First-principles data

EuTiO3Cl, (100) film, about 9 Å thick, with Se for the outermost O; PBEsol; largest on-site spin moment 6.220 μB
Ba2MnO4 (I4/mmm); HSE06 (remark: not the ground state); largest on-site spin moment 2.766 μB
cesium titanium selenide CsTiSe₂ (C2/c, no. 15); r2SCAN+rVV10; largest on-site spin moment 0.855 μB
francium chromium selenide FrCrSe₂ (R3m, no. 160); revTPSS; largest on-site spin moment 3.114 μB
CuGaCl₂I₂ (P1, no. 1), neutral vacant copper site, 36-atom cell; r²SCAN; largest on-site spin moment 0.155 μB
PbTi3O7 (P21/m), V substituting for Ti (site 3 of 3), 1 in 12; r²SCAN (remark: doubtful: differences from other cells or methods may come from unequal k-meshes, smearings or other settings); largest on-site spin moment 0.762 μB
rubidium rhenium bromide Rb₂ReBr₆ (Fm3̄m, no. 225), (111) face, 12.1 Å film; optPBE-vdW (remark: not the ground state); largest on-site spin moment 2.345 μB
VOF (Pnma, no. 62), (001) face, 10.3 Å film; LDA; largest on-site spin moment 2.048 μB
rubidium iron molybdenum oxide RbFeMo₂O₈ (P3̄, no. 147); r²SCAN (remark: not the ground state); largest on-site spin moment 4.145 μB; vs experimental value: ordered moment = 3.9 μB (for Fe, 2 K, neutron diffraction)
RbH₄VO₂F₄ (C2/c, no. 15); LDA+U; largest on-site spin moment 1.847 μB
wolframite-type MgWO₄ (P2/c, no. 13), manganese substitutional on magnesium, 1 in 4; PBEsol (remark: doubtful: differences from other cells or methods may come from unequal k-meshes, smearings or other settings); largest on-site spin moment 4.045 μB
MnSn2O2Cl2 (C2/m), sheet, 1 layer; HSE06 (remark: not the ground state); largest on-site spin moment 4.351 μB
hexagonal CsVCl3 (P63/mmc), (11-20) surface, 14.4 Å film; mBEEF (remark: not the ground state); largest on-site spin moment 2.688 μB
intermetallic UAu₂Al₂ (Cmme, no. 67), (110) face, 4.3 Å film; PBEsol (remark: not the ground state; doubtful: differences from other cells or methods may come from unequal k-meshes, smearings or other settings); largest on-site spin moment 2.440 μB
sodium iron oxide Na₄FeO₃ (Cc, no. 9), neutral vacant sodium site (site 1 of 4), 32-atom cell; DD-RSH-CAM; largest on-site spin moment 3.744 μB
calcium manganese oxide Ca₂MnO₄, (010)-oriented slab, about 14 Å thick (on the ordered crystal's own axes), with Pb for the outermost Ca; HSE06; largest on-site spin moment 3.080 μB